Calculated properties

formula & space group & case & method & result & measured \\
\hline
MoNbS2Se2 & P3m1 & - & PBE+D3(BJ) & density ρ 5.952 g/cc; avg. NN distance r_NN 2.475 Å; unit cell dimension a 3.287 Å; c-axis lattice parameter 12.26 Å; mean distance between the niobium site and the 6 closest atoms 2.515 Å & - \\
LiLu4AlSe8 & F-43m & +1.2% biaxial strain in the (110) plane & PBEsol & density ρ 6.348 g/cc; avg. NN distance r_NN 2.553 Å; d_min(Lu–first shell) 2.708 Å; maximum first-shell Lu–neighbour separation r_max 2.875 Å; (110) out-of-plane strain -1.058 % & - \\
tungsten ruthenium oxide WRuO4 & P-421m & - & PBE & density ρ 8.722 g/cc; avg. NN distance r_NN 1.951 Å; unit cell dimension a 4.804 Å; c-axis lattice parameter 5.755 Å; mean distance between the ruthenium site and the 6 closest atoms 2.030 Å & - \\
Pb3Hf2ZrO9 & P4/mmm & - & r²SCAN & density ρ 9.517 g/cc; avg. NN distance r_NN 2.232 Å; unit cell dimension a 4.133 Å; c-axis lattice parameter 12.40 Å; mean distance between the zirconium site and the 6 closest atoms 2.074 Å & - \\
Ga2PCl & Pmn21 & - & PBE & density ρ 4.042 g/cc; avg. NN distance r_NN 2.391 Å; unit cell dimension a 3.888 Å; unit cell dimension b 8.550 Å; c-axis lattice parameter 5.089 Å; average distance from the Ga site to its first coordination shell 2.615 Å & - \\
6H-carborundum & - & - & PBEsol & density ρ 3.223 g/cc; avg. NN distance r_NN 1.885 Å; unit cell dimension a 3.078 Å; c-axis lattice parameter 15.10 Å; minimum pair distance r_min around Si sites 1.884 Å & density 3.21 g/cm³ (6H, calculated from cell, X-ray), a = 3.073, c = 15.079 Å (6H) \\
LuAuPF & R3m & - & PBE & density ρ 10.21 g/cc; avg. NN distance r_NN 2.397 Å; unit cell dimension a 4.094 Å; c-axis lattice parameter 14.18 Å; mean distance between the gold site and the 4 closest atoms 2.473 Å & - \\
zirconium gallium silicide Zr2GaSi3 & C2/m & - & PBE & density ρ 5.428 g/cc; avg. NN distance r_NN 2.594 Å; unit cell dimension a 14.78 Å; unit cell dimension b 3.752 Å; c-axis lattice parameter 7.426 Å; β angle of the conventional unit cell 90.05 deg & - \\
CsPbI3 (caesium lead iodide) & Amm2 & - & PBEsol & density ρ 5.077 g/cc; avg. NN distance r_NN 3.304 Å; unit cell dimension a 6.373 Å; unit cell dimension b 12.16 Å; c-axis lattice parameter 12.16 Å; minimum pair distance r_min around Pb sites 3.153 Å & - \\
ordered ZnS0.5Se0.5 & P-4m2 & - & PBE & density ρ 4.603 g/cc; avg. NN distance r_NN 2.399 Å; unit cell dimension a 3.951 Å; c-axis lattice parameter 5.588 Å; minimum pair distance r_min around Zn sites 2.378 Å & - \\
rock-salt CdS & Fm-3m & started as rocksalt & PBEsol & density ρ 6.075 g/cc; avg. NN distance r_NN 2.703 Å; unit cell dimension a 5.406 Å; minimum pair distance r_min around Cd sites 2.703 Å & a = 5.464 Å (powder); CdS (greenockite, hexagonal, P63mc): density 4.82 g/cm³ \\
CeOSe & F-43m & - & PBEsol & density ρ 6.461 g/cc; avg. NN distance r_NN 2.697 Å; unit cell dimension a 6.229 Å; mean distance between the selenium site and the 4 closest atoms 2.697 Å & - \\
VNbCP & R3m & - & PBE & density ρ 6.145 g/cc; avg. NN distance r_NN 2.219 Å; unit cell dimension a 3.182 Å; c-axis lattice parameter 17.27 Å; mean distance between the phosphorus site and the 6 closest atoms 2.559 Å & - \\
tantalum tungsten molybdenum arsenide TaWMo3As5 & P3m1 & - & PBEsol & density ρ 10.59 g/cc; avg. NN distance r_NN 2.546 Å; unit cell dimension a 3.327 Å; c-axis lattice parameter 16.80 Å; mean distance between the arsenic site and the 6 closest atoms 2.552 Å & - \\
ordered Sn0.5Si0.5Pb2 & P3m1 & - & PBE & density ρ 7.127 g/cc; avg. NN distance r_NN 2.851 Å; unit cell dimension a 4.706 Å; c-axis lattice parameter 23.71 Å; mean distance between the lead site and the 4 closest atoms 2.952 Å & - \\
InB5N6 & P-6m2 & - & rVV10 & density ρ 3.005 g/cc; avg. NN distance r_NN 1.645 Å; unit cell dimension a 2.849 Å; c-axis lattice parameter 19.89 Å; mean distance between the indium site and the 3 closest atoms 1.645 Å & - \\
WMo3Se8 & P-6m2 & - & rev-vdW-DF2 & density ρ 7.440 g/cc; avg. NN distance r_NN 2.541 Å; unit cell dimension a 3.303 Å; c-axis lattice parameter 26.07 Å; mean distance between the selenium site and the 3 closest atoms 2.541 Å & - \\
AlLuO3 & P3m1 & - & PBE & density ρ 6.809 g/cc; avg. NN distance r_NN 1.931 Å; unit cell dimension a 3.255 Å; c-axis lattice parameter 6.644 Å; mean distance between the aluminum site and the 7 closest atoms 2.451 Å & AlLuO3 (perovskite, Pnma): density 8.3 g/cm³ (single crystal, Ce-activated) \\
HfZr3O8 & Pm-3m & - & PBEsol & density ρ 7.440 g/cc; avg. NN distance r_NN 2.187 Å; unit cell dimension a 5.059 Å; mean distance between the hafnium site and the 8 closest atoms 2.186 Å & - \\
Pb4ZnS4Se & Cm & - & PBEsol & density ρ 7.134 g/cc; avg. NN distance r_NN 2.607 Å; unit cell dimension a 14.31 Å; unit cell dimension b 4.116 Å; c-axis lattice parameter 10.50 Å; β angle of the conventional unit cell 124.0 deg & - \\
zirconium silicide Zr3Si2 & P4/mbm & - & r²SCAN & density ρ 5.853 g/cc; avg. NN distance r_NN 2.649 Å; unit cell dimension a 7.105 Å; c-axis lattice parameter 3.707 Å; average distance from the Zr site to its first coordination shell 2.811 Å & density 5.86 g/cm³ (D5_a tetragonal), a = 7.09 Å (powder, Debye-Scherrer X-ray diffraction) \\
Sn2CSi5 & Cmm2 & - & r²SCAN & density ρ 3.971 g/cc; avg. NN distance r_NN 2.214 Å; unit cell dimension a 7.617 Å; unit cell dimension b 7.763 Å; c-axis lattice parameter 5.513 Å; mean distance between the carbon site and the 4 closest atoms 2.151 Å & - \\
simple cubic germanium & Pm-3m & - & r²SCAN & density ρ 6.290 g/cc; avg. NN distance r_NN 2.676 Å; unit cell dimension a 2.676 Å; mean distance between the germanium site and the 6 closest atoms 2.676 Å & Ge (diamond, Fd-3m): density 5.32 g/cm³ (298 K) \\
scandium gallium oxide ScGaO3 & R32 & - & PBE & density ρ 4.911 g/cc; avg. NN distance r_NN 2.012 Å; unit cell dimension a 5.200 Å; c-axis lattice parameter 14.09 Å; mean distance between the gallium site and the 6 closest atoms 2.050 Å & - \\
Lu4O3Se3 & Cm & - & PBE & density ρ 8.223 g/cc; avg. NN distance r_NN 2.311 Å; unit cell dimension a 15.58 Å; unit cell dimension b 3.758 Å; c-axis lattice parameter 7.264 Å; β angle of the conventional unit cell 110.7 deg & - \\
MgLuIn3Al3 intermetallic & P-4m2 & - & PBEsol & density ρ 6.324 g/cc; avg. NN distance r_NN 3.010 Å; unit cell dimension a 4.335 Å; c-axis lattice parameter 8.728 Å; mean distance between the aluminum site and the 12 closest atoms 3.055 Å & - \\
beta-lutetium disilicate & - & - & PBE & density ρ 6.166 g/cc; avg. NN distance r_NN 1.744 Å; unit cell dimension a 6.764 Å; unit cell dimension b 8.869 Å; c-axis lattice parameter 4.761 Å; β angle of the conventional unit cell 102.3 deg & density 6.1 g/cm³ (type C (monoclinic), powder, X-ray density), a = 6.762, b = 8.835, c = 4.711 Å (293 K, X-ray diffraction, on the paper's own axes) \\
ZnAl2CGe & P3m1 & - & PBE & density ρ 3.927 g/cc; d_min(Ge–first shell) 2.743 Å & - \\
CoSe (cobalt monoselenide) & P63/mmc & - & PBEsol & density ρ 8.213 g/cc; avg. NN distance r_NN 2.415 Å; unit cell dimension a 3.551 Å; c-axis lattice parameter 5.105 Å; mean distance between the cobalt site and the 8 closest atoms 2.450 Å & density 7.65 g/cm³ (288 to 298 K), a = 3.61, c = 5.28 Å (NiAs type, composition may deviate from nominal) \\
cubic SrZrO3 & Pm-3m & - & PBEsol & density ρ 5.370 g/cc; avg. NN distance r_NN 2.233 Å; unit cell dimension a 4.124 Å; mean distance between the zirconium site and the 6 closest atoms 2.062 Å & density 5.48 g/cm³ (cubic perovskite, pycnometry), a = 4.154 Å (cubic perovskite, high-temperature phase, stable above 1360 K) \\
ordered PbS0.75Se0.25 & Pmmm & - & PBE & density ρ 7.514 g/cc; avg. NN distance r_NN 3.006 Å & - \\
β-trisilicon tetranitride & - & relaxed from P63/m & PBEsol & density ρ 3.177 g/cc; avg. NN distance r_NN 1.737 Å; unit cell dimension a 7.627 Å; c-axis lattice parameter 2.911 Å; minimum pair distance r_min around Si sites 1.734 Å & density 3190 kg/m³, or 3.19 g/cm³ (β, theoretical pore-free density), a = 7.606 Å (β) \\